formula & space group & experiment & functional & result \\
\hline
PbTiSr2O6 & P4/mmm & - & DFT (PBE) & elastic constant C33 251.5 GPa; elastic constant C44 65.49 GPa \\
ScAl3O6 & R3 & - & DFT (PBE) & elastic constant C33 346.7 GPa; elastic constant C44 107.5 GPa; Poisson's ratio (Hill average) 0.267; longitudinal speed of sound in a polycrystal 9.596 km/s; transverse speed of sound in a polycrystal 5.409 km/s; elastic Debye temperature 846.6 K \\
HfSnS4 & P-3m1 & - & PBE+D3(BJ) & elastic constant C33 37.52 GPa; elastic constant C44 10.86 GPa; Poisson's ratio (Hill average) 0.226 \\
SiGe & R3 & - & DFT (PBEsol) & elastic constant C33 189.2 GPa; elastic constant C44 44.07 GPa \\
α-GeTe & R3m & Poisson's ratio = 0.25 (rhombohedral, ceramic, 300 K, derived from ultrasonic sound velocities), longitudinal speed of sound = 3.384 km/s (rhombohedral, ceramic, 300 K, ultrasonic flaw detector), transverse speed of sound = 1.8 km/s (polycrystal, resonant ultrasound spectroscopy), Debye temperature = 205 K (trigonal, distorted NaCl, calorimetric, 3-D Debye fit to heat capacity, 50 K to room temperature) & DFT (r2SCAN) & elastic constant C33 30.30 GPa; elastic constant C44 26.78 GPa; Poisson's ratio (Hill average) 0.197; longitudinal speed of sound in a polycrystal 3.262 km/s; transverse speed of sound in a polycrystal 2.003 km/s; elastic Debye temperature 216.8 K \\
Hf2PbCaO6 & P4/mmm & - & DFT (PBEsol) & elastic constant C33 371.3 GPa; elastic constant C44 50.89 GPa; Poisson's ratio (Hill average) 0.297; longitudinal speed of sound in a polycrystal 5.832 km/s; transverse speed of sound in a polycrystal 3.131 km/s; elastic Debye temperature 435.9 K \\
Co2LuGeSi & I4mm & - & DFT (PBE) & elastic constant C33 232.1 GPa; elastic constant C44 93.28 GPa \\
Au3RbSe2 & P-3m1 & - & PBEsol+D3(BJ) & elastic constant C33 30.89 GPa; elastic constant C44 21.37 GPa; Poisson's ratio (Hill average) 0.301; longitudinal speed of sound in a polycrystal 2.246 km/s; transverse speed of sound in a polycrystal 1.198 km/s; elastic Debye temperature 136.4 K \\
cinnabar HgTe & P3121 & HgTe (F-43m): Poisson's ratio = 0.35 (290 K, Hill average from single-crystal stiffnesses), longitudinal speed of sound = 2.76 km/s (298 K); HgTe (sphalerite, F-43m): Debye temperature = 142 K (0 K) & revPBE & elastic constant C33 42.06 GPa; elastic constant C44 7.98 GPa; Poisson's ratio (Hill average) 0.324; longitudinal speed of sound in a polycrystal 2.084 km/s; transverse speed of sound in a polycrystal 1.065 km/s; elastic Debye temperature 110.4 K \\
CdSrF4 & P4/mmm & - & DFT (PBE) & elastic constant C33 140.2 GPa; elastic constant C44 8.74 GPa; Poisson's ratio (Hill average) 0.378; longitudinal speed of sound in a polycrystal 4.604 km/s; transverse speed of sound in a polycrystal 2.041 km/s; elastic Debye temperature 276.4 K \\
In2Ba3O5F2 & I4/mmm & - & DFT (PBEsol) & elastic constant C33 129.8 GPa; elastic constant C44 30.35 GPa; Poisson's ratio (Hill average) 0.330; longitudinal speed of sound in a polycrystal 4.777 km/s; transverse speed of sound in a polycrystal 2.406 km/s; elastic Debye temperature 315.8 K \\
tetragonal BiOI & P4/nmm & - & PBE+D3(BJ) & elastic constant C33 29.87 GPa; elastic constant C44 14.16 GPa; Poisson's ratio (Hill average) 0.244 \\
V2MnCoSb2 & R3m & - & DFT (PBE) & elastic constant C33 229.8 GPa; elastic constant C44 70.27 GPa \\
SnSi5 & P3m1 & - & DFT (r2SCAN) & elastic constant C33 181.7 GPa; elastic constant C44 51.10 GPa; Poisson's ratio (Hill average) 0.220; Vickers hardness (empirical estimate) 8.614 GPa; longitudinal speed of sound in a polycrystal 7.030 km/s; transverse speed of sound in a polycrystal 4.213 km/s \\
ScInZn4O7 & P63/mmc & - & DFT (r2SCAN) & elastic constant C33 241.7 GPa; elastic constant C44 45.46 GPa \\
ZrHfBa2O6 & P4/mmm & - & DFT (r2SCAN) & elastic constant C33 329.1 GPa; elastic constant C44 94.84 GPa; Poisson's ratio (Hill average) 0.241; longitudinal speed of sound in a polycrystal 6.519 km/s; transverse speed of sound in a polycrystal 3.810 km/s; elastic Debye temperature 513.2 K \\